Calculated properties

Crystal	Space group	System	Functional	Remark	Result	lab value
chalcopyrite silver indium telluride	-	+1% equibiaxial strain in (100)	GLLB-SC	-	calculated band gap Eg 0.65 eV	unstrained AgInTe2 (chalcopyrite, I-42d): band gap 0.95 eV (thermal gap at 0 K)
Sc2NO	R-3m, No. 166	-	RPA@r²SCAN	doubtful: it includes the strain energy of another functional's geometry	formation energy from the elements -2.66 eV per atom	-
CsAgO	I4/mmm, No. 139	-	HSE06	-	theoretical density 5.117 g cm⁻³; average nearest-neighbor distance 2.374 angstrom; cell length a 10.36 angstrom; c lattice constant 6.213 angstrom; mean distance d_avg of the 2 nearest atoms from the Ag site 2.053 angstrom	a = 10.243, c = 6.168 Å; CsAgO (KAgO type, I-4): density 5.26 g/cm³ (X-ray density)
C7H8O2S	P-1, No. 2	-	HSE06+D3	-	atomic volume 9.9 A^3/atom	volume 10.32 Å³/atom (293 K, diffraction)
CrNbN2	Cm, No. 8	-	OFR2	-	net magnetization 0.00 Bohr magnetons per atom	-
CoPd5	Cmmm, No. 65	-	BLYP	-	average DOS within approximately ±0.2 eV of the Fermi level 1.462 states/eV per atom; spin polarization near EF -58.43 %; largest local magnetic moment (spin contribution) 2.139 Bohr magnetons	-
InAlWO6	P-31c, No. 163	+2.4% equibiaxial strain in (11-20)	r2SCAN	-	CBM effective mass 0.95 mₑ	-
Mg4Sn3	Immm, No. 71	at 2 GPa	HSE06	-	average DOS within approximately ±0.2 eV of the Fermi level 0.310 states/eV per atom	-
Hg2MnPN4	Fmm2, No. 42	-	LDA	doubtful: it includes the strain energy of another functional's geometry	formation energy from the elements 0.06 eV per atom	-
HfCSi2O8	P3, No. 143	-	rSCAN	-	CBM effective mass 0.66 mₑ	-
BaSn2	P6/mmm, No. 191	-	PBEsol	-	atomic volume 34.2 A^3/atom	BaSn2 (P-3m1): volume 34.65 Å³/atom (293 K, diffraction)
γ''-NbNi3	I4/mmm, No. 139	uniaxially strained by +1% along [001]	PBEsol	-	atomic volume 11.9 A^3/atom	unstrained NbNi3 (I4/mmm): volume 12.14 Å³/atom (diffraction)
BaAu2HfSe4	I222, No. 23	-	r2SCAN	-	CBM effective mass 0.57 mₑ	-
HfZr	P-6m2, No. 187	ε_biax = +3% in the (0001) plane, all other strains zero	r2SCAN	without LO-TO splitting	highest optical phonon frequency at Γ 111 cm⁻¹	-
AuScO2	R-3m	-	B3LYP	-	lowest optical-branch frequency at the BZ center (negative for an imaginary mode) 114.2 cm⁻¹	-
La6Mn2InGaS14	P3	no spin	r²SCAN+rVV10	-	atomic volume 22.4 A^3/atom	-
BaLa2Co	R-3m, No. 166	-	HSE06	-	c13 8.78 GPa; c33 32.18 GPa; c44 4.01 GPa; νH 0.346; longitudinal acoustic velocity (polycrystalline average) 2.420 km s⁻¹; transverse elastic wave velocity in the polycrystal 1.174 km s⁻¹	-
HfSn2PtS8	P3m1	+2.4% biaxial strain in the (0001) plane	HSE06	-	calculated Eg (direct) 2.140 eV; median energy of optical transitions 5.295 eV	-
Tm2O2Te	P-3m1, No. 164	-	LDA (VWN)	-	net magnetization 0.67 Bohr magnetons per atom	-
YHfPt6	P4/mmm, No. 123	-	AM05	doubtful: it includes the strain energy of another functional's geometry	formation energy from the elements -1.05 eV per atom	-
Cr5Co	Cmmm, No. 65	-	r2SCAN	doubtful	net magnetization 0.53 Bohr magnetons per atom	-
V2W4C3N3	P3m1, No. 156	-	HSE06	-	atomic volume 9.7 A^3/atom	-
strontium indate (SrIn2O4)	I4/mmm, No. 139	-	PBEsol+D3(BJ)	-	bulk modulus B 132 GPa	-
TaPt3	I4/mmm	-	HSEsol	-	average DOS within approximately ±0.2 eV of the Fermi level 0.227 states/eV per atom	-
Sr2SnTe3	P-3m1, No. 164	-	r²SCAN50	-	calculated band gap Eg 3.69 eV	-
TiTaSTe3	P3m1, No. 156	-	rVV10	-	atomic volume 26.0 A^3/atom	-
FePt4Zn	P4/mmm, No. 123	-4.5% equibiaxial strain in (001)	PBEsol	-	average DOS within approximately ±0.2 eV of the Fermi level 0.629 states/eV per atom; spin polarization near EF -11.14 %; largest local magnetic moment (spin contribution) 2.829 Bohr magnetons; E_MAE (easy axis > 0) 0.795 meV atom⁻¹; Ku 9.368 MJ/m³; atomic orbital magnetic moment (most magnetic element) 0.068 Bohr magnetons	-
La2Rh4CoBi3	P-4m2, No. 115	-	PBEsol	-	atomic volume 21.3 A^3/atom	-
Zn4S2SeTe	P3m1, No. 156	uniaxially strained by +2% along [0001]	SevenNet-0+D3(BJ) (machine-learned potential)	-	atomic volume 22.6 A^3/atom	-
C4H5NO3	P2_12_12_1, No. 19	at 3 GPa	r²SCAN+rVV10	doubtful	CBM effective mass 5.08 mₑ	-
MoPt5	P-62m	-	HSE06	doubtful: it includes the strain energy of another functional's geometry	formation energy from the elements -0.20 eV per atom	-
Sb2Al5P4As3	R3m	-	PET-MAD-S 1.6 (machine-learned potential)	without LO-TO splitting	highest optical phonon frequency at Γ 442 cm⁻¹	-